Computed values

Cr2Ru5Rh5 [P4mm], ordered P4mm structure with 62% unlike-atom pairs by DFT (r2SCAN) → volume 13.3 Å³ per atom
TlInCl6 [C2] by HSE06+D3 → mean electron mass 0.84 electron masses
strontium hexafluoroplumbate [R-3] by DFT (r2SCAN) → elastic constant C33 132.8 GPa, elastic constant C44 13.53 GPa, longitudinal speed of sound in a polycrystal 3.624 km/s, transverse speed of sound in a polycrystal 1.925 km/s, elastic Debye temperature 268.9 K
Ca6SbP5 [P31m] by DFT (r2SCAN) → volume 25.7 Å³ per atom
ZnSnP14 [Pnma], under uniaxial strain of +1.5% in the [010] direction by r2SCAN0 → theoretical band gap 2.75 eV [measured: unstrained ZnSnP14 (Pnma): band gap 1.6 eV]
La3Cd2Sn4 [C2/m] by DFT-PBEsol → lowest optical phonon at the zone centre (negative if imaginary) 39.59 cm⁻¹
CaWMnP2 [I-4m2] by MS-PBEl → density of states within about 0.2 eV of the Fermi level 0.520 states/eV per atom, spin polarisation near the Fermi level 1.76 %, largest spin moment on one atom 2.650 μB
MoNi5 [Cmmm] by DFT-PBEsol → density of states within about 0.2 eV of the Fermi level 0.924 states/eV per atom
MgHgSn2As4 [I-4] by GAM → volume 30.4 Å³ per atom
T′-lanthanum cuprate [I4/mmm], +1.6% (100) biaxial strain by PBEsol+DMFT → largest lasting moment of a d shell in the paramagnet 0.146 μB, largest instantaneous moment of a d shell 0.723 μB, mass enhancement of the quasiparticles 1.426
Ta8Mo [I4/mmm] by DFT (r2SCAN) → density of states within about 0.2 eV of the Fermi level 1.113 states/eV per atom, shear modulus (Hill average) 70.86 GPa, Young's modulus (Hill average) 191.0 GPa, elastic constant C11 304.3 GPa, elastic constant C12 161.2 GPa, elastic constant C13 158.7 GPa
hafnium germanate [Cmmm] by DFT (r2SCAN) (remark: without LO-TO splitting) → top optical phonon 826 cm⁻¹
MgCd3Ga5 [Fmm2], +2.4% shear strain between [100] and [001] by HSEsol → theoretical band gap 0.00 eV
LaMnRuP2 [C2] by vdW-DF-C09 → density of states within about 0.4 eV of the Fermi level 0.672 states/eV per atom
GeSi6C [Amm2], under uniaxial strain of +0.75% in the [001] direction by MVS → density of states within about 0.2 eV of the Fermi level 0.047 states/eV per atom
strontium hexaboride [Pm-3m] by DFT-PBEsol → density 3.477 g/cm³, mean distance to the nearest neighbour 1.890 Å, lattice constant a 4.176 Å, mean distance from the Sr site to its 24 nearest neighbours 3.072 Å [measured: density 3.42 g/cm³ (X-ray density), a = 4.198 Å (cubic)]
TaW3Mo4Ru4Pt4 [Immm], -1.5% biaxial strain in the (001) plane by DFT (r2SCAN) → longest distance from W to its first shell of neighbours 2.771 Å, strain normal to the (001) plane 1.346 %
Ta9S8 [P1] by PET-OMat-S (machine-learned potential) → bulk modulus 126 GPa
Sr2AuAsO6 [C2/m] by hybrid DFT (HSE06) → energy of formation -1.74 eV per atom
SbBS [R-3m], lattice fixed to that of SbBSe by hybrid DFT (HSE06) → density of states within about 0.2 eV of the Fermi level 0.105 states/eV per atom
Nb3Mo3SnGe [R3] by PET-OMAD-S (machine-learned potential) → bulk modulus 189 GPa
Ta4Ir5Sb5 [I-4] by DFT (r2SCAN) → volume 21.1 Å³ per atom
PbSnTe2 [P2/m] by hybrid DFT (HSE06) (remark: doubtful: it includes the strain energy of another functional's geometry) → energy relative to the C2/m order 3.478 meV/atom
HgMn6S7 [I-4m2] by MACE-MPA-0 (machine-learned potential) (remark: without LO-TO splitting) → top optical phonon 265 cm⁻¹
InGaAlTe4 [P-421m], ordered P-4 structure with 33% unlike-atom pairs by DFT-PBEsol → volume 32.5 Å³ per atom
MnGeSe4 [P2/m], AFM stacking of FM (100) layers by hybrid DFT (HSE06) → theoretical band gap 0.00 eV
Y2Sc2BiSe3 [Cmmm], on the lattice of Y2Sc2BiTe3 by DFT (r2SCAN) → density of states within about 0.2 eV of the Fermi level 0.605 states/eV per atom
V6MnCo [Cmmm] by DFT (r2SCAN) → density of states within about 0.4 eV of the Fermi level 0.851 states/eV per atom
carbon disulfide [P42/mnm] by rev-vdW-DF2 (remark: doubtful) → hole mass (harmonic mean over directions) 1.135 m_e
HfTi3CN2 [P1] by OFR2 → density of states within about 0.4 eV of the Fermi level 0.355 states/eV per atom
NiMoSb2 [P63/mmc] by BEEF-vdW → volume 19.2 Å³ per atom
AgCu4NiSn2 [Pmm2], -3% uniaxial strain along [010] by MS1 → density of states within about 0.2 eV of the Fermi level 0.333 states/eV per atom